r2SCAN gives IrSb in P63/mmc a Debye temperature derived from elastic moduli of 281.5 K.
PBEsol gives tetragonal Ba3Lu2Se6 in I4/mmm, No. 139 a m_e* of 0.81 m₀.
DSH gives cubic BAs in F-43m (+2% uniaxial strain along [001], other dimensions held) a calculated VBM–CBM gap of 1.75 eV. Experimentally, unstrained BAs (zincblende, F-43m) has a band gap of 1.83 eV (single crystal, UV-Vis transmission).
r2SCAN predicts that tetragonal ordered In0.25Ga0.5Al0.25Sb in I-4, No. 82 (uniaxial strain ∥ [110]: +2%) has a wavenumber of the lowest-lying optical phonon at the Brillouin zone centre (negative if imaginary) of 55.93 cm⁻¹.